{"formula": "chalcopyrite BeGeP2", "xc": "HSE06 hybrid DFT", "calculated band gap [eV]": 1.60}
{"formula": "Al2 P1 Sb1", "sg": "I-42d, #122", "xc": "r2SCAN meta-GGA", "calculated band gap [eV]": 1.51}
{"formula": "As1 Ga4 Sb3", "sg": "I-42m, #121", "xc": "r2SCANh", "calculated band gap [eV]": 0.92, "experiment": "GaAs0.25Sb0.75 (alloy, F-43m): band gap = 0.68 eV (polycrystal, 300 K, optical)"}
{"formula": "Br3 Ca1 Li1", "sg": "P21/m, #11", "xc": "G0W0 with spin-orbit coupling", "calculated band gap [eV]": 7.39}
{"formula": "Bi24 Pd1 Se24 Te23", "sg": "P1, #1", "xc": "HSE06 hybrid DFT", "calculated band gap [eV]": 0.58}
{"formula": "lithium metathioborate", "sg": "I-42d, #122", "xc": "GW (G0W0@r2SCAN)", "calculated band gap [eV]": 3.96}
{"formula": "Al2 Ca1 Te4", "sg": "P4/nbm, #125", "xc": "HSEsol", "calculated band gap [eV]": 1.97}
{"formula": "Ba8Sb4H2O", "sg": "I4/mmm", "xc": "HSE06 hybrid DFT", "calculated band gap [eV]": 1.14}
{"formula": "Ca1 O4 Sr3", "sg": "Pm-3m, #221", "xc": "HSE06 hybrid DFT", "calculated band gap [eV]": 4.86}
{"formula": "Cd1 Ga4 Sb4 Te1", "sg": "R3m, #160", "xc": "HSE06 hybrid DFT", "calculated band gap [eV]": 0.64, "experiment": "Cd1 Ga4 Sb4 Te1 (alloy, F-43m): band gap = 0.8 eV (300 K, handbook value)"}
{"formula": "Li4 Ni3 O16 Sn5", "sg": "P1, #1", "xc": "HSE06 hybrid DFT", "calculated band gap [eV]": 1.96}
{"formula": "Bi2 Cd1 S4", "sg": "R-3m, #166", "xc": "HSE06+D3", "calculated band gap [eV]": 1.39}
{"formula": "Ga2 Se2 Te1", "sg": "I41md, #109", "xc": "HSE06 hybrid DFT", "calculated band gap [eV]": 2.52}
{"formula": "alpha-strontium metagermanate", "xc": "DD-RSH-CAM with spin-orbit coupling", "calculated band gap [eV]": 7.66, "experiment": "band gap = 5.2 eV (optical transmission)"}
{"formula": "Ca9 Ge3 O2", "sg": "P-3m1, #164", "xc": "r2SCAN meta-GGA", "calculated band gap [eV]": 0.45}
{"formula": "Ba1 O12 Ru3", "sg": "R3c, #161", "xc": "r2SCAN meta-GGA", "calculated band gap [eV]": 0.00}